First-principles data

We ran DFT (r2SCAN) on TaCr3Si4 (tantalum chromium silicide) in R3, No. 146 and found that its density of states within about 0.2 eV of the Fermi energy is 0.793 states/eV per atom. We ran DFT-PBEsol on GaSbP2 in P-4m2, No. 115 (in the GaAlP2 lattice) and found that its ⟨d_NN⟩ is 2.303 Å and its mean distance between the antimony site and the 4 closest atoms is 2.503 Å. We ran DFT-PBEsol on In3GaPSb3 in Pmm2, No. 25 (ε_biax = +0.75% in the (001) plane) and found that its volume is 30.9 A^3/atom. When GeSi5 in Pmma, No. 51 (-2.4% [010] uniaxial strain) is calculated with GFN1-xTB (tight binding), the calculated VBM–CBM gap is 0.26 eV. We ran DFT (r2SCAN) on vacancy-ordered double perovskite dicesium tin hexaiodide and found that its volume is 46.1 A^3/atom. When Cs2SnI6 (Fm-3m) is measured, the volume is 43.67 Å³/atom (293 K, diffraction). When Sr2ZrHfO6 in P4mm is calculated with DFT-PBE, the calculated VBM–CBM gap is 3.55 eV. When BaSnTi2O6 (barium tin titanium oxide) in P4mm, No. 99 is calculated with DFT-PBE, the formation energy from the elements is -2.64 eV/atom. When Li2TaNbO6 (lithium tantalum niobium oxide) in R-3, No. 148 is calculated with DFT (r2SCAN), the Debye temperature Θ_D from the average sound velocity is 631.0 K. We ran revTPSS on manganese disilicide in I4/mcm, No. 140 and found that its density of states within about 0.2 eV of the Fermi energy is 0.566 states/eV per atom. When InGa5SbAs5 in P3m1, No. 156 (ε_biax = +2% in the (0001) plane) is calculated with DFT-PBEsol, the volume is 25.3 A^3/atom. We ran MACE-MPA-0 (machine-learned potential) on Tl2ClI in P4/mmm and found that its C44 is 3.42 GPa and its Poisson's ratio (Voigt–Reuss–Hill average) is 0.311. When LaYAl2O6 in Imm2 is calculated with DFT-PBEsol, the volume is 10.5 A^3/atom.